L12 Ni3Fe (Pm-3m); HISS; calculated band-gap energy: 0.00 eV
tetragonal In2S2Se (I41md, tetragonal); PBEsol; average ε_∞: 5.214; static refractive index n(0) averaged over directions: 2.283; signed birefringence (n_ε − n_ω): -0.074
hexagonal LiSrSb (P-6m2, hexagonal); r2SCAN; formation energy: -1.04 eV per atom
trigonal IrBaSiO6 (P312, trigonal); r2SCAN; mean atomic volume: 13.8 Å^3/atom
rhombohedral ScK3Cl6 (R-3, rhombohedral), +2.4% uniaxial deformation along [0001]; HSE12 (remark: without LO-TO splitting); top zone-centre optical mode: 284 cm-1
BaMn2Sn2 (I4/mmm), +1.5% shear strain between [100] and [001]; r2SCAN; net spin moment: 0.00 μB per atom
monoclinic MnMgSe2 (Cm, monoclinic); rev-vdW-DF2 (remark: not the ground state; doubtful: it includes the strain energy of another functional's geometry); formation energy: -0.76 eV per atom
cubic Y4NO3 (Pm-3m, cubic); r2SCAN; ρ: 6.205 g cm⁻³; mean NN distance: 2.408 angstrom; a: 4.817 angstrom; average distance from the Y site to its 6 nearest neighbors: 2.408 angstrom
GaAl3N3As (Cm), at 6 GPa; PBEsol; density of states within about 0.2 eV of the Fermi energy: 0.089 states/eV per atom
La3Tl3S3TeSe2 (Cm); PBEsol; mean atomic volume: 30.3 Å^3/atom
trigonal HfTlCsF6 (P312, trigonal); PET-MAD-S 1.6 (machine-learned potential); mean atomic volume: 23.4 Å^3/atom
tetragonal La4Ca2Ge2ON (I4/mmm, tetragonal); HSE06; calculated band-gap energy: 0.00 eV
tetragonal Sn2InAg (P4/mmm, tetragonal); WC; mean atomic volume: 24.1 Å^3/atom
monoclinic ordered SnS0.4Te0.6 (Cm, monoclinic), (001) plane strained biaxially by +2%; SevenNet-0 (machine-learned potential); mean atomic volume: 30.6 Å^3/atom
trigonal Au2TiYGe2 (P3m1, trigonal); PBEsol; density of states within about 0.2 eV of the Fermi energy: 0.590 states/eV per atom; arithmetic mean of the Voigt and Reuss shear moduli: 45.05 GPa; E_Hill: 119.2 GPa; elastic constant C11: 211.7 GPa; elastic constant C12: 117.7 GPa; elastic constant C13: 75.67 GPa
tetragonal GaInCu2Te4 (I-42m, tetragonal), (001) plane strained biaxially by +1.5%; LDA; E(ε) − E(0): 2.379 meV atom⁻¹; mean in-plane stress (negative in compression): 0.893 GPa
NSe (C2/c), at 1 GPa; rVV10; calculated minimum direct band gap: 1.501 eV
FePdCu2 (P4mm), -1% uniaxial strain along [100]; MACE-MPA-0 (machine-learned potential); E(ε) − E(0): 0.635 meV atom⁻¹; uniaxial stress σ (positive in tension): -1.589 GPa
orthorhombic CdZr3Rh2 (Fmmm, orthorhombic), in the Rh2CdIn3 lattice; r2SCAN; calculated band-gap energy: 0.00 eV
rhombohedral IrCsS2 (R-3m, rhombohedral); PET-MAD-S 1.6 (machine-learned potential); elastic constant C44: 31.15 GPa; Poisson's ratio ν_H in the Hill approximation: 0.271; polycrystalline longitudinal sound velocity: 4.126 km/s; speed of sound (shear waves, polycrystal): 2.314 km/s; Debye temperature from elastic constants: 271.7 K
hexagonal TlLaO3 (P63/mmc, hexagonal); AM05; calculated minimum direct band gap: 1.659 eV
tetragonal Cu6TiIr (P4/mmm, tetragonal); r²SCAN+SOC; calculated band-gap energy: 0.00 eV
orthorhombic AgPtCa6 (Amm2, orthorhombic), +0.75% uniaxial deformation along [010]; HSE06; mean atomic volume: 33.4 Å^3/atom
LiCuSe (F-43m); PET-OMat-S (machine-learned potential); polycrystalline longitudinal sound velocity: 4.516 km/s; speed of sound (shear waves, polycrystal): 2.279 km/s; Debye temperature from elastic constants: 298.5 K
rhombohedral In3Te4 (R-3m, rhombohedral), uniaxial ε_[1-100] = +1.5%, ε_⊥ = 0; rVV10 (remark: without LO-TO splitting); top zone-centre optical mode: 136 cm-1
AgAlS2 (P3m1); r²SCAN-L; mean atomic volume: 18.3 Å^3/atom [lab value: volume 18.14 Å³/atom (diffraction)]
triclinic SrAs2Se2S2 (P1, triclinic); HSE06; calculated band-gap energy: 1.90 eV
YGa (Cmcm); r2SCAN (remark: without LO-TO splitting); top zone-centre optical mode: 199 cm-1
cubic IrKCs2Br6 (Fm-3m, cubic); AM05; mean atomic volume: 35.8 Å^3/atom
trigonal CaSr2Te3 (P-3m1, trigonal); HSE06; calculated minimum direct band gap: 3.346 eV
tetragonal Fr2SbIBr4 (I4mm, tetragonal); r2SCAN (remark: without LO-TO splitting); top zone-centre optical mode: 195 cm-1
CuSbF6 (R-3); r2SCAN; mean atomic volume: 14.9 Å^3/atom